Computed values

Task: estimate the r2SCAN meta-GGA result for ReSi11N16 (space group P1).
Answer: largest local spin magnetic moment μ_spin 0.481 Bohr magnetons

Task: estimate the DFT (PBEsol) result for GaAl3S2Se4 (space group P1, No. 1) (remark: doubtful: it relaxed to a cell whose proportions differ from the given one's by over 8%).
Answer: electron band mass 0.21 m0

Q: What does vdW-DF give for InZn3Pd4La2 (space group P-4m2, No. 115)?
A: The density of electronic states g(E) within roughly 0.4 eV on either side of the Fermi level is 0.617 states/eV per atom.

Task: estimate the r2SCAN meta-GGA result for Sc2LaMg9 (space group C2/m, No. 12).
Answer: density of electronic states g(E) within roughly 0.4 eV on either side of the Fermi level 0.831 states/eV per atom

Q: What does r2SCAN+D4 give for an InCaCsBr6(11-20) slab (space group P312, No. 149) (film 7.2 angstroms in thickness)?
A: The surface formation energy is 0.18 J m⁻².

Task: estimate the AM05+SOC result for a Co dopant on a Mg site in beta-Mg2Si (1-in-16 replacement) (remark: doubtful: the moment doesn't fit the electron count, so bands are partly filled on this k-mesh).
Answer: M_tot per cell 0.618 Bohr magnetons, largest local spin magnetic moment μ_spin 0.562 Bohr magnetons and maximum absolute local orbital moment 0.052 Bohr magnetons

Task: estimate the r2SCAN+SOC result for Zr2Hf3C5 (space group I4/mmm, No. 139).
Answer: density of electronic states g(E) within roughly 0.2 eV on either side of the Fermi level 0.117 states/eV per atom

Task: estimate the PET-OMat-S (machine-learned potential) result for BiPdMg2 (space group P4/mmm, No. 123) (remark: doubtful: it relaxed to a cell whose proportions differ from the given one's by over 8%; without LO-TO splitting).
Answer: maximum zone-center phonon frequency (no LO-TO splitting) 252 cm⁻¹

Q: What does HSE06 hybrid DFT give for the (11-20) surface of RbLiSnCl6 (space group P312) (9.7 Å film)?
A: The surface formation energy is 0.20 J m⁻².

Task: estimate the r2SCAN meta-GGA result for a L21 InPd2Sc(110) slab (film 9.2 angstroms in thickness).
Answer: workfunction 4.02 eV

Q: What does PET-MAD-S 1.6 (machine-learned potential) give for Ca3N2 (space group C2/m, No. 12)?
A: The ΔH_f is -0.93 eV atom⁻¹.
When Ca3N2 (Ia-3) is measured, the formation enthalpy is -0.9114 eV/atom (powder, high-temperature oxide melt drop solution calorimetry).

Task: estimate the DFT (PBEsol) result for a neutral O-site vacancy in NiSbO2 (space group C222_1, No. 20) (vs. pure elements, 32 atoms/cell).
Answer: formation enthalpy 2.19 eV

Q: What does r2SCAN-L give for a nanosheet of Ga4Se3S (space group C2/m, No. 12) (1L nanosheet) (remark: doubtful)?
A: The ionization energy is 5.91 eV.

Q: What does HSE06 hybrid DFT give for Sn5Cd4GeO16 (space group P-1, No. 2)?
A: The lattice parameter along the a axis is 6.291 Å, the b is 6.367 Å and the unit-cell parameter c is 9.367 Å.

Q: What does HSE06 hybrid DFT give for VHf2TaC4 (space group R-3m)?
A: The density of electronic states g(E) within roughly 0.4 eV on either side of the Fermi level is 0.252 states/eV per atom.

Q: What does r2SCAN meta-GGA give for a neutral Mg-on-Pd antisite in MgPdCuO4 (space group Imma) (28-atom cell, from the pure elements)?
A: The formation enthalpy is -4.07 eV.

Q: What does BEEF-vdW give for an InPt2Ca2(100) slab (space group C2/c, No. 15) (film 9.7 angstroms in thickness)?
A: The workfunction is 3.43 eV.

Task: estimate the DFT (PBEsol) result for Ni2TbP2 (space group I4/mmm, No. 139).
Answer: ΔH_f -1.13 eV atom⁻¹

Q: What does HSE06 hybrid DFT give for NaH3Si2O6 (space group Fdd2, No. 43)?
A: The calculated E_gap is 6.98 eV.

Task: estimate the vdW-DF2 result for Sn substituting for Bi in Sc4BiAs2 (space group P21/m) (1 in 4) (remark: doubtful: it includes the strain energy of another functional's geometry).
Answer: substitutional energy 0.12 eV

Task: estimate the DFT (PBEsol) result for the (110) surface of TiFeCoSn (space group F-43m) (6.3 Å film) (remark: doubtful).
Answer: net spin moment 0.09 μB per atom

Task: estimate the HSE06 hybrid DFT result for a Rh3Mg2Ge2(10-11) slab (space group R-3m, No. 166) (film 7.2 angstroms in thickness).
Answer: calculated E_gap 0.00 eV

Task: estimate the r2SCAN meta-GGA result for a Co2MoTi3(101) slab (space group P4/mmm, No. 123) (film 8.6 angstroms in thickness).
Answer: workfunction 4.13 eV

Q: What does MS-B86bl give for the (110) surface of Nb8Sn (space group I4/mmm) (13.9 Å film)?
A: The workfunction is 4.40 eV.